- Sr₂Ag₂Pd₂ZnGe₃ (space group P2), SL with (m, n) = (2, 2): r2SCAN electronic DOS in a window of about ±0.4 eV centered on the Fermi energy 0.429 states/eV per atom
- LaPt₂Ga₂ (space group P4/nmm): AM05 electronic DOS in a window of about ±0.4 eV centered on the Fermi energy 0.662 states/eV per atom
- Sc₂AsBi (space group R3̄m): LDA electronic DOS in a window of about ±0.4 eV centered on the Fermi energy 0.291 states/eV per atom
- Ca₆Mg₂CN (space group P4/mmm), SL with (m, n) = (1, 1): HSE06 electronic DOS in a window of about ±0.4 eV centered on the Fermi energy 0.630 states/eV per atom, G_Hill 24.34 GPa, Young's modulus (Voigt–Reuss–Hill average) 60.92 GPa, Poisson's ratio (Hill) 0.252, longitudinal sound velocity v_l (polycrystalline) 6.084 km/s, speed of sound (shear waves, polycrystal) 3.505 km/s
- VSn (space group P6/mmm): LDA electronic DOS in a window of about ±0.4 eV centered on the Fermi energy 0.809 states/eV per atom
- Mg4Y6AlZn (space group P2/m), 1 + 1 superlattice: PBEsol electronic DOS in a window of about ±0.4 eV centered on the Fermi energy 0.927 states/eV per atom
- D03 Fe₃Ga (space group Fm3̄m): AM05 electronic DOS in a window of about ±0.4 eV centered on the Fermi energy 0.978 states/eV per atom, spin polarization ratio near the Fermi energy -27.10 %, largest on-site spin moment 2.397 μB [measured: ordered moment 2.5 μB (for Fe)]
- W2C3 (space group Cmcm): HSE06 electronic DOS in a window of about ±0.4 eV centered on the Fermi energy 0.249 states/eV per atom
- Ti₄GeC₂P (space group P6̄m2): vdW-DF electronic DOS in a window of about ±0.4 eV centered on the Fermi energy 0.421 states/eV per atom
- Ti₃Zn (space group Pm3̄m): TM electronic DOS in a window of about ±0.4 eV centered on the Fermi energy 1.197 states/eV per atom
- V4Mo2MnFe (space group Pmm2): rVV10 electronic DOS in a window of about ±0.4 eV centered on the Fermi energy 0.742 states/eV per atom
- HfNi₂Si₂ (space group I4/mmm): HSE06 electronic DOS in a window of about ±0.4 eV centered on the Fermi energy 0.355 states/eV per atom
- WB₂ (space group R3̄m): PBEsol electronic DOS in a window of about ±0.4 eV centered on the Fermi energy 0.166 states/eV per atom
- TaAgCu2 (space group I4/mmm): PBEsol electronic DOS in a window of about ±0.4 eV centered on the Fermi energy 0.385 states/eV per atom
- NbMoB4 (space group P6/mmm), 2 + 2 superlattice: TPSS electronic DOS in a window of about ±0.4 eV centered on the Fermi energy 0.429 states/eV per atom
- NbWC₂ (space group Pmm2), SL with (m, n) = (1, 1): HSE06 electronic DOS in a window of about ±0.4 eV centered on the Fermi energy 0.444 states/eV per atom